Within HSE06, BeSe (space group R3m) is found to have a calculated bandgap energy of 4.00 eV. In experiments on BeSe (F-43m), the band gap is 4.2 eV. LiLu2CuSe4 (space group Pm, #6) was studied in HSE06, where its calculated bandgap energy equals 2.17 eV. Within r2SCAN, SrScIr (space group P4/nmm) is found to have a calculated bandgap energy of 0.00 eV. Within HSE06, perovskite DyGaO3 (remark: 4f levels left out) is found to have a calculated bandgap energy of 5.74 eV. Ag2Hg2SiSe3S2 (space group P21, #4) was studied in G0W0 with spin-orbit coupling, where its calculated bandgap energy equals 1.36 eV. Within HSE06, CsLa2CuTeSe3 (space group Cmcm) is found to have a calculated bandgap energy of 1.93 eV. Within r2SCAN, NaBeB3O6 (space group C2221) is found to have a calculated bandgap energy of 5.37 eV. HP2O3 (space group P1) was studied in r2SCAN, where its calculated bandgap energy equals 3.28 eV. UB6O12 (space group R-3, #148) was studied in HSE06, where its calculated bandgap energy equals 3.79 eV. MgGeSeCl2 (space group P3m1) was studied in HSE06, where its calculated bandgap energy equals 2.93 eV. Be5CN2 (space group I-4m2) was studied in HSE06, where its calculated bandgap energy equals 2.97 eV. Within HSE06, HgZn3O4 (space group Pmn21, #31) is found to have a calculated bandgap energy of 1.27 eV. Within r2SCAN+rVV10, RaTiN2 (space group Cmce, #64) is found to have a calculated bandgap energy of 1.88 eV. Sm2HfN3 (space group Immm, #71) was studied in r2SCAN (remark: 4f levels left out), where its calculated bandgap energy equals 0.00 eV. HoIrSb (space group Pnma, #62) was studied in r2SCAN (remark: 4f levels left out), where its calculated bandgap energy equals 0.00 eV. Within an optimally tuned hybrid with spin-orbit coupling, Al32AsP31 (space group Pm) is found to have a calculated bandgap energy of 2.21 eV. ZnAlON (space group P21/c, #14) was studied in HSE06, where its calculated bandgap energy equals 3.53 eV. PtMo2O8 (space group P-3) was studied in HSE06, where its calculated bandgap energy equals 3.51 eV. Within HSE06, Mg2Sc2Sn2O9 (space group P3c1, #158) is found to have a calculated bandgap energy of 5.16 eV. TlI-type SnS was studied in HSE06, where its calculated bandgap energy equals 0.56 eV. Experimentally, SnS (orthorhombic, Pnma) has a band gap of 1.09 eV (300 K, direct). MgGa2Se4 (space group Pnnm, #58) was studied in r2SCAN+rVV10, where its calculated bandgap energy equals 1.79 eV. In the lab, MgGa2Se4 (defect chalcopyrite-like, tetragonal, I-4) shows a band gap of 2.96 eV (powder, 300 K, UV-Vis-NIR diffuse reflectance). Within r2SCAN, Al5GeP4 (space group R3m, #160) is found to have a calculated bandgap energy of 0.00 eV. Mg7Hg8ReSe8S8 (space group R3m) was studied in HSE06, where its calculated bandgap energy equals 0.69 eV. TlDy4In3Se8 (space group R-3m) was studied in r2SCAN+rVV10 (remark: 4f levels left out), where its calculated bandgap energy equals 0.92 eV. MoSn15Ge8Si7As (space group P1) was studied in HSE06, where its calculated bandgap energy equals 0.25 eV. Within HSE06, AgMg3GaTe5 (space group C2221) is found to have a calculated bandgap energy of 2.23 eV. Be3ReO3N2H (space group Pm, #6) was studied in HSE06, where its calculated bandgap energy equals 1.21 eV. Within HSE06, Rb13K4CuC18O18N18 (space group P1, #1) is found to have a calculated bandgap energy of 5.34 eV. Within r2SCAN, NaRh6In5 (space group C2/m, #12) is found to have a calculated bandgap energy of 0.00 eV. Within r2SCAN+rVV10, Tl2ThTe3 (space group P21/m) is found to have a calculated bandgap energy of 1.04 eV. Within HSE06, BaTcO3 (space group Pm-3m, #221) is found to have a calculated bandgap energy of 2.74 eV. Within r2SCAN, Fe (space group P2/m, #10) is found to have a calculated bandgap energy of 0.00 eV. In the lab, Fe (Im-3m) shows a band gap of 0 eV (a metal, no gap).